| Crystal | Space group | Case | Theory | Theoretical smallest direct gap [eV] | measured |
|---|---|---|---|---|---|
| Ga<sub>3</sub>NPAs(100) slab | Imm2 | thickness t = 5.5 Å | HSE06 | 0.633 | - |
| KBiS2 | P-3m1 | (10-10) surface, 10.5 Å film | PBEsol | 1.783 | bulk KBiS2 (alloy, Fm-3m): band gap = 1.23 eV (diffuse reflectance) |
| ordered CdSe<sub>0.2</sub>Te<sub>0.8</sub> | Imm2 | - | HSE06 | 1.359 | CdSe0.2Te0.8 (alloy, F-43m): band gap = 1.43 eV (photoluminescence) |
| BaSbSe<sub>2</sub>F | P2<sub>1</sub>/c | sheet, 2-layer | HSE12+SOC | 2.098 | - |